Computed values

- MgSn2O5 [Cmcm], +1% uniaxial strain along [010]: PBE (remark: doubtful) hole mass (harmonic mean over directions) 1.681 m_e
- MnZnTi₂O₆ [R3, #146], [1-100], [11-20] shear strain component = +2.25%: PBEsol+U magnetic moment 0.5 μB per atom
- KBiTi2O6 [Pmm2]: MACE-MPA-0 (machine-learned potential) volume 14 Å³ per atom
- BaSrCuO₃ [Imm2, #44]: CHGNet 0.3.0 (machine-learned potential) volume 16 Å³ per atom
- InB₃N₄ [C2/m, #12]: r²SCAN+D3(BJ) mean distance from the In site to its 3 nearest neighbours 2.123 Å
- Lu3NiGa5 [P-62m], +1% uniaxial strain along [0001], other dimensions held: PBEsol density of states within about 0.2 eV of the Fermi level 0.271 states/eV per atom
- Cd₄Hg₄S₇Se [Pm, #6], under biaxial strain of +1% in the (001) plane: SevenNet-0 (machine-learned potential) energy relative to the unstrained cell 1.056 meV/atom, mean in-plane stress, positive in tension 0.627 GPa
- Pb2SeTe [P3m1]: r2SCAN lowest optical phonon at the zone centre (negative if imaginary) 31.35 cm⁻¹
- LiGaC [F-43m, #216]: PET-OMAD-S (machine-learned potential) (remark: without LO-TO splitting) highest zone-center phonon 535 cm⁻¹
- GeSi5 [Imm2], +1% uniaxial strain along [001]: PBEsol energy relative to the unstrained cell 0.743 meV/atom, uniaxial stress, positive in tension 1.177 GPa
- hcp Ti, (0001) in-plane biaxial strain of -2.4%, no out-of-plane cell relaxation: GFN1-xTB (tight binding) (remark: without LO-TO splitting) highest zone-center phonon 318 cm⁻¹
- Pb₂HfZrO₆ [P4/mmm, #123]: PBE (remark: doubtful: it includes the strain energy of another functional's geometry) formation energy -2.5 eV per atom
- rock-salt ScN [Fm-3m], -1.5% biaxial strain in the (001) plane: PBEsol (remark: without LO-TO splitting) highest zone-center phonon 354 cm⁻¹; vs observed: ScN (Fm-3m): highest zone-centre phonon = 340.7 cm⁻¹ (film, spectroscopic ellipsometry)
- CrVS₄ [P-6m2, #187], [11-20], [0001] shear strain component = +6.75%: r2SCAN density of states within about 0.2 eV of the Fermi level 0.150 states/eV per atom, spin polarisation near the Fermi level -41.61 %, largest spin moment on one atom 0.933 μB
- Ni₃Cu₃Sn₂ [Pmm2, #25]: PET-OMat-S (machine-learned potential) (remark: without LO-TO splitting) highest zone-center phonon 233 cm⁻¹
- TiTaAl₂ [Amm2, #38], under biaxial strain of +1% in the (010) plane: PBEsol longest distance from Al to its first shell of neighbours 2.900 Å, strain normal to the (010) plane -0.495 %